{"formula": "MoN2Zr", "sg": "C2/m, no. 12", "case": "(001) biaxial strain, ε = -0.8%", "xc": "PBEsol", "strain energy [meV per atom]": 1.871, "average of the two in-plane principal stresses (tension taken as positive) [GPa]": -3.456}
{"formula": "W2MoS3Se3", "case": "sheet", "xc": "HSE03", "remark": "doubtful", "IP [eV]": 5.6}
{"formula": "AlN2Sc", "sg": "Pna21, no. 33", "xc": "HSE06", "theoretical direct gap E_g,dir [eV]": 4.355}
{"formula": "N2NbTa", "sg": "P-6m2, no. 187", "xc": "revTPSS", "mean density of states in a window of roughly ±0.2 eV centred on E_F [states/eV per atom]": 0.180, "mean Fermi speed [10⁵ m/s]": 4.600}
{"formula": "Fe2PtNi5", "sg": "Pmmm", "xc": "SevenNet-0 (machine-learned potential)", "bulk modulus B_0 [GPa]": 183}
{"formula": "SSeZr", "sg": "P3m1, no. 156", "xc": "LDA", "bulk modulus B_0 [GPa]": 44}
{"formula": "Ti2W3", "sg": "Fmmm, no. 69", "case": "biaxially strained by -2.25% in the (010) plane, cell otherwise fixed", "xc": "SCAN", "mean density of states in a window of roughly ±0.2 eV centred on E_F [states/eV per atom]": 1.000}
{"formula": "bcc Fe", "sg": "Im-3m, no. 229", "measured": "ordered moment 2.2 μB (for Fe, by neutron scattering)", "xc": "PBE", "mean density of states in a window of roughly ±0.2 eV centred on E_F [states/eV per atom]": 1.008, "mean Fermi speed [10⁵ m/s]": 3.756, "spin polarization P close to the Fermi level [%]": 41.47, "largest on-site spin moment [μ_B]": 2.310}
{"formula": "Al3BIn2N6", "sg": "Cm, no. 8", "xc": "PBEsol", "theoretical energy band gap [eV]": 1.6}
{"formula": "GeO4Sn", "sg": "Cmmm, no. 65", "xc": "HSE06", "theoretical energy band gap [eV]": 2.8}
{"formula": "CdHg4SeTe4", "sg": "I-4, no. 82", "xc": "rev-vdW-DF2", "remark": "doubtful: it includes the strain energy of another functional's geometry", "formation energy per atom [eV atom⁻¹]": -0.1}
{"formula": "IIn4N", "sg": "P3m1, no. 156", "xc": "LDA", "formation energy per atom [eV atom⁻¹]": 0.0}
{"formula": "O6Pb2TiZr", "sg": "Amm2, no. 38", "xc": "HSE06", "theoretical energy band gap [eV]": 3.3}
{"formula": "LaCN2Cl", "sg": "P21/m", "measured": "volume 15.92 Å³/atom (diffraction)", "xc": "PBEsol", "atomic volume [A^3/atom]": 16}
{"formula": "In2SSe", "sg": "P-3m1, no. 164", "case": "(0001) biaxial strain, ε = +0.5%", "xc": "PBE+D3(BJ)", "atomic volume [A^3/atom]": 28}
{"formula": "forsterite (Mg2SiO4)", "sg": "Pnma", "case": "at 7.5 GPa", "xc": "PBE", "directionally averaged hole effective mass (harmonic mean) [m_0]": 2.097}